Calculated properties

CdBi$_2$HfO$_6$ (space group R3); SevenNet-0 (machine-learned potential); softest optical mode frequency at q = 0 (negative if unstable) 73.75 cm^-1
CuAl5 (space group Pmmm), on the lattice of AgAl5; r2SCAN+SOC; density of states within about 0.2 eV of the Fermi energy 0.337 states/eV per atom
Ta$_4$CoSi (space group I422); r2SCAN meta-GGA; density of states within about 0.4 eV of the Fermi energy 0.792 states/eV per atom; maximum phonon frequency at Γ (simulation cell) 431.4 cm^-1; ΔH$_{mix}$ relative to Ta$_2$Si (I4/mcm) and Ta$_2$Co (I4/mcm) -36.23 meV atom⁻¹
GaS (space group R$\bar{3}$m); HSE06+D3(BJ); calculated bandgap energy 2.4 eV; vs experimental value: GaS (3-layer polytype, R-3m): band gap 2.55 eV (film, room-temperature photoluminescence)
ZrAu$_3$ (space group I4/mmm); MACE-MPA-0 (machine-learned potential); K$_0$ 97 GPa
B$_4$AsSb$_3$ (space group R3m); DFT (PBEsol); enthalpy of formation 0.3 eV atom⁻¹
Ti$_2$NiPdGa$_2$ (space group P$\bar{6}$m2), under an applied pressure of 12 GPa; r2SCAN meta-GGA; cell volume per atom 13 Å^3/atom
InAl$_2$SbAs$_2$ (space group P3m1); DFT-LDA; CBM effective mass 0.05 m_e
InAlPAs (space group P3m1), at 2 GPa; r2SCAN meta-GGA; softest optical mode frequency at q = 0 (negative if unstable) 62.27 cm^-1; average κ$_L$ at room temperature 37.32 W/m-K; basal-plane (⊥ c) lattice thermal conductivity at room temperature 39.42 W/m-K; lattice thermal conductivity parallel to c (300 K) 33.11 W/m-K; mean phonon thermal conductivity κ$_{ph}$ at room temperature, excluding phonon-isotope scattering 37.42 W/m-K
Eu$_2$Rh$_4$AsP$_3$ (space group Amm2); DFT (PBEsol); transverse elastic wave velocity in the polycrystal 2.839 km s⁻¹; Debye temperature from elastic wave velocities 373.5 K
YAgIn$_5$ (space group P4/mmm); r2SCAN meta-GGA; density of states within about 0.2 eV of the Fermi energy 0.408 states/eV per atom
ZnPd$_2$Cu (space group Fm$\bar{3}$m), -1.6% biaxial strain parallel to (110); HSE06 hybrid DFT (remark: without LO-TO splitting); highest-frequency Γ mode without LO–TO splitting 229 cm^-1
Si3Ge2Sn (space group I-4m2), -3.6% uniaxial strain along [001], other dimensions held; r2SCAN+rVV10; calculated lowest direct bandgap 0.206 eV
Sc2YN3 (space group Immm); DFT-LDA; enthalpy of formation -2.2 eV atom⁻¹
Sn$_3$PbSSe$_2$Te (space group Pmm2); PET-OMat-S (machine-learned potential) (remark: doubtful: the cell and its end members may not have kept one structure); ΔH$_{mix}$ relative to Pb$_4$SSe$_2$Te (Pmm2) and Sn$_4$SSe$_2$Te (Pmm2) -1.014 meV atom⁻¹
SrGa$_2$Ge$_2$O$_8$ (space group P$\bar{3}$); DFT (PBEsol); cell volume per atom 15 Å^3/atom; vs experimental value: SrGa2Ge2O8 (P21/c): volume 14.68 Å³/atom (diffraction)
CrCuTe$_4$ (space group P2/m), -1.5% biaxial strain parallel to (100); HSE06 hybrid DFT; cell volume per atom 26 Å^3/atom
In$_3$Al$_2$NAs$_4$ (space group Imm2); DFT (PBEsol); cell volume per atom 23 Å^3/atom
Ti$_3$Nb$_2$Zn (space group Cmmm); LDA (VWN); density of states within about 0.2 eV of the Fermi energy 1.337 states/eV per atom
CdZn$_2$HgSeTe$_3$ (space group Cm), +2% biaxial strain parallel to (001), zero out-of-plane strain; DFT (PBEsol); energy difference ΔE with respect to the unstrained lattice 7.175 meV atom⁻¹; mean in-plane normal stress in the tension-positive convention 1.866 GPa
CuNiGe3O8 (space group Cm), -1.5% biaxial strain in the (100) plane; HSE06 hybrid DFT; calculated bandgap energy 3.6 eV
BaZn (space group Pm-3m); BEEF-vdW; density of states within about 0.4 eV of the Fermi energy 0.887 states/eV per atom
Hf$_3$ZrO$_8$ (space group I$\bar{4}$2m); PET-MAD-S 1.6 (machine-learned potential); cell volume per atom 11 Å^3/atom
xenotime-type LuPO$_4$, uniaxial strain ε = +3% along [001]; DFT (PBEsol); calculated lowest direct bandgap 5.803 eV; vs experimental value: unstrained LuPO4 (I41/amd): band gap 8.3 eV